First-principles data

In the lab, Nb3Sn (Pm-3n) at ambient pressure shows a volume of 18.33 Å³/atom (diffraction). With PBE, we obtain for Nb3Sn (Pm-3m) (at 6 GPa) a cell volume per atom of 18.2 Å3/atom.
Calculations on HfSi4C5 (R3m) with PBE yield a cell volume per atom of 11.6 Å3/atom.